| formula | space group | case | expt. | functional | remark | result |
|---|---|---|---|---|---|---|
| 2H-WSe<sub>2</sub> | - | under +2.25% shear between [1-100] and [11-20] | unstrained WSe2 (2H, P63/mmc): band gap = 1.2 eV | DD-RSH-CAM+SOC | - | computed band gap 1.41 eV |
| Hf4Al2CF | P-3m1 | - | - | HISS+SOC | - | density of states within about 0.2 eV of the Fermi level 0.314 states/eV per atom |
| Zn<sub>2</sub>SeTe | P3m1 | under an applied pressure of 0.5 GPa | ZnSe0.5Te0.5 (alloy, F-43m) at ambient pressure: band gap = 2.12 eV | TASK | - | computed smallest direct gap 1.891 eV |
| BaRuIrAs2 | I-4m2 | - | - | rev-vdW-DF2 | - | density of states within about 0.2 eV of the Fermi level 0.480 states/eV per atom |
| Ga<sub>4</sub>PSb<sub>3</sub> | R3m | - | - | r2SCAN | - | formation energy -0.24 eV/atom |
| InAl<sub>4</sub>N<sub>2</sub>As<sub>3</sub> | R3m | - | - | PBEsol+D3(BJ) | - | density of states within about 0.2 eV of the Fermi level 0.090 states/eV per atom |
| B19 MoRh | - | uniaxial strain ε = +2.4% along [010] | - | BEEF-vdW | doubtful | energy relative to the unstrained cell 10.13 meV/atom |
| L12 Ni3Fe | Pm-3m | +2.4% biaxial strain in the (001) plane | - | EAM (force field) | without LO-TO splitting | highest zone-center phonon 310 cm-1 |
| β-PtO2 | Pnnm | - | PtO2 (α, P-3m1): highest zone-centre phonon = 560 cm⁻¹ (Eg, highest of Raman-active modes only, Raman scattering) | PET-OMAD-S+D3(BJ) (machine-learned potential) | without LO-TO splitting | highest zone-center phonon 698 cm-1 |
| CoAg5 | Cmmm | on the lattice of PtAg5 | - | r2SCAN | - | lowest optical phonon at the zone centre (negative if imaginary) 88.53 cm⁻¹ |
| ScAgIn | Pm | - | - | OFR2 | - | computed band gap 0.00 eV |
| FeB | Cmcm | under +4.5% shear between [100] and [001] | unstrained FeB (Pnma): band gap = 0 eV (a metal, no gap) | LDA | - | computed band gap 0.00 eV |
| NaIn<sub>2</sub>GaI<sub>4</sub> | P2/m | uniaxial strain ε = -0.75% along [001] | - | PBEsol | - | energy relative to the unstrained cell 0.086 meV/atom; uniaxial stress, positive in tension -0.101 GPa |
| Pb<sub>5</sub>Se<sub>4</sub>Te | R-3m | (0001) biaxial strain, ε<sub>∥</sub> = +2%, ε<sub>⊥</sub> = 0 | - | HSE06 | - | computed smallest direct gap 0.973 eV; energy relative to the unstrained cell 7.984 meV/atom; mean in-plane stress, positive in tension 2.018 GPa |
| B<sub>5</sub>As<sub>2</sub>Sb<sub>3</sub> | Imm2 | - | - | PBEsol | - | hole mass (harmonic mean over directions) 0.232 m_e; shear modulus (Hill average) 99.31 GPa; Young's modulus (Hill average) 232.0 GPa; Poisson's ratio (Hill average) 0.168; Vickers hardness (empirical estimate) 15.00 GPa |
| CsCuTe | P6<sub>3</sub>/mmc | - | - | PET-OMat-S+D3(BJ) (machine-learned potential) | - | volume 32.5 Å³/atom |